Calculated properties

mBEEF gives Mg2Pd3Sb [P-3m1] (remark: doubtful: it includes the strain energy of another functional's geometry) an enthalpy of formation of -0.78 eV atom⁻¹.

PBEsol predicts that YPt2Ga [P6_3/mmc] has an enthalpy of formation of -1.05 eV atom⁻¹.

r2SCAN+SOC predicts that a (11-20)-oriented PtAu3 surface [R-3m] (t_film = 5.7 Å) has a work function φ of 4.99 eV.

SCAN+rVV10 predicts that Te_I (site 3 of 6) in MgI2 (magnesium iodide) [P3m1] (substitution level 1/24) has a M_tot per cell of 1 μ_B and a max. atomic spin moment m_s of 0.412 μ_B.

r²SCAN predicts that a (11-20) film of MgTi3O6 (about 8 Å thick (on the ordered crystal's own axes), with C for the outermost O) has a VBM depth below vacuum of 5.06 eV.

r2SCAN+SOC predicts that Nb2VGe6 [C222] has an average volume per atom of 15.6 Å^3/atom.

rev-vdW-DF2 gives Ba2Pt6GeAs [R-3m] a N(E) within ~0.4 eV of E_F of 0.406 states/eV per atom.

r2SCAN+SOC predicts that Ir4Al [I4/m] has an enthalpy of formation of -0.32 eV atom⁻¹.

r2SCAN+rVV10 gives Ge substituting for Mo (site 2 of 2) in beta′-MoO3 [P21/c] (1 in 8) a M_tot per cell of 2 μ_B and a max. atomic spin moment m_s of 0.778 μ_B.

PBEsol gives MgAg2GeO4 [I-4] an average volume per atom of 13.6 Å^3/atom.

rev-vdW-DF2 predicts that a 2D sheet of SnPt2Se6 [P-31m] (2L) (remark: doubtful) has a hole effective mass m_h* harmonically averaged over directions of 1.026 m_e.

PBEsol+D3(BJ)-ATM predicts that Vac_Pt^× (site 1 of 2) in NpPt3 [P6_3/mmc] (Np-rich limit, 32-atom supercell) (remark: doubtful: it includes the strain energy of another functional's geometry) has a ΔE_f of 1.23 eV.

PBEsol gives a (10-10)-oriented TaMo2N3 surface [P-31m] (t_film = 8.6 Å) a surface energy per unit area of 2.80 J m-2.

WC predicts that a (1 1 0)-oriented TiMnRuAl surface [F-43m] (t_film = 8.4 Å) (remark: doubtful: it includes the strain energy of another functional's geometry) has a surface energy per unit area of 2.48 J m-2.

HSE06 predicts that PuAl2 [Fd-3m] has a computed maximum bandgap in the neighbourhood of the Fermi energy of 0.237 eV, a computed energy separation between the highest filled and lowest empty states of 0.237 eV and a max. atomic spin moment m_s of 5.198 μ_B. In the lab, it shows a band gap of 0 eV (MgCu2 type, metallic, no gap).

N12 predicts that Ga_Al in Cs2AlF5 (cesium pentafluoroaluminate) [P4/mmm] (substitution level 1/4) has a substitution energy of 3.36 eV.

r²SCAN predicts that MgCr2O4 [Cmcm] (remark: not the ground state) has a max. atomic spin moment m_s of 2.552 μ_B. When MgCr2O4 (I41/amd) is measured, the ordered moment is 2.08 μB (for Cr, neutron diffraction).

PET-OMAD-S (machine-learned potential) gives Vac_La^× in LaYBi [P4/nmm] (vs. pure elements, 24 atoms/cell) a ΔE_f of 1.76 eV.

MS-B86bl predicts that Co2AlSi2 [P-3m1] has a N(E) within ~0.4 eV of E_F of 0.325 states/eV per atom.

HSE06 predicts that a neutral Cu vacancy (4-fold site) in CaCu2Al2 [I4/mmm] (30-atom cell, from the pure elements) (remark: doubtful: it includes the strain energy of another functional's geometry) has a ΔE_f of 0.24 eV.

PBEsol gives IrRh4 [I4/m] an average volume per atom of 13.6 Å^3/atom.

MACE-MPA-0 (machine-learned potential) gives SrCo2Ga5 [Immm] a frequency of the lowest Γ-point optical mode (negative values denote imaginary frequencies) of 47.69 1/cm.

MACE-MPA-0 (machine-learned potential) gives Zn3Hg3Se4Te2 [Cm] an average volume per atom of 29.1 Å^3/atom.

r²SCAN predicts that the (110) surface of Ir3Co4Pt [P4mm] (3.7 Å film) has an average nearest-neighbor distance of 2.457 Å, a geometric slab thickness excluding atomic radii of 2.021 Å and a minimum atomic pair distance r_min of 2.343 Å.